compound  symmetry  system  theory  calculated band gap [eV]  measured
intermetallic TaRh₂  Cmmm  +0.8% equibiaxial strain in (001)  rVV10  0.00  -
CdHgSeTe  R3m  +3% biaxial strain in the (0001) plane, other dimensions held  HSE12  0.41  -
intermetallic Pd₄Sn  P2/m  -  optB86b-vdW  0.00  -
intermetallic MnRh₂Al₃  P4/mmm  +1.5% biaxial (001) strain at constant perpendicular cell length  HSE06  0.00  -
ordered MgSe₀.₂₅Te₀.₇₅  R3m  -2.4% equibiaxial strain in (0001)  r2SCAN  2.53  -
zirconium titanium tin sulfide ZrTiSnS₆  P3m1  uniaxially strained by -2% along [112̄0]  HSE06+D3(BJ)  1.00  -
zinc sulfide ZnS  P6₃mc  pressurized to 10 GPa  WC  2.88  ZnS (sphalerite, F-43m): band gap 3.8 eV (p-type)
sodium niobium oxide NaNbO₃  R3m  -  LDA (VWN)  2.37  NaNbO3 (perovskite, Pbcm): band gap 3.3 eV
rubidium lithium oxide RbLiO  F4̄3m  -  vdW-DF-cx  1.89  -
Cu₃SbTe₄  C2/m  -  HSE12  0.00  -
iridium zinc germanide Ir₂ZnGe  P4/mmm  -  HISS+SOC  0.00  -
ordered SrCdSi₀.₅Ge₀.₅  P4mm  in the Sr₂Mg₂SiGe lattice  HSE06  0.00  -
wurtzite BSb  -  -  HSEsol  1.30  -
AlZnSbTe  R3m  -  HSE06  1.99  -
ordered Hf₀.₅Zr₀.₅WSi₂  Pm  -  HSE06  0.00  -
PbFCl-type LaSF  -  -  r2SCAN  1.87  band gap 2.71 eV (powder, diffuse reflectance)
YTaB4  P6/mmm  on the lattice of YVB4  SCAN  0.00  -
LuBa₂PO₆  Fm3̄m  in the Ba₂LuSbO₆ lattice  HSE06  4.42  -
Mo2PtNi  Pmm2  on the lattice of Mo2PtAg  HSE12s  0.00  -
intermetallic LaSc₂Ga₃  P4/mmm  +1.6% biaxial (001) strain at constant perpendicular cell length  HSE06  0.00  -
barium oxide BaO₃  Aea2  -  PBE0+SOC  5.22  -
Sr₄OSe₃  R3̄m  -  optPBE-vdW  2.20  -
InNb₂C MAX phase  P6₃/mmc  -  PBEsol  0.00  band gap 0 eV (a metal, no gap)
SnCdP₂ chalcopyrite  -  -  HISS  1.67  band gap 1.16 eV (chalcopyrite)
intermetallic Ta₅V  P2/m  -  HISS  0.00  -
CsRbMg2Bi2  P4mm  -  HISS+SOC  0.48  -
ZnLaNi2As2  P-3m1  -  PBEsol  0.00  -
AlB₂N₂P  I4̄m2  uniaxially strained by +1.5% along [110]  sX-LDA  1.69  -
Mg2CuInSe4  Cm  -  r2SCAN+rVV10  0.25  -
intermetallic Ti₂Mg  Cmcm  -  HISS+SOC  0.00  -
calcium titanium fluoride CaTiF₆  Fm3̄m  -  HSE06  7.07  -
intermetallic NiAu₃  P4/mmm  -4.5% equibiaxial strain in (001)  HSE06  0.00  -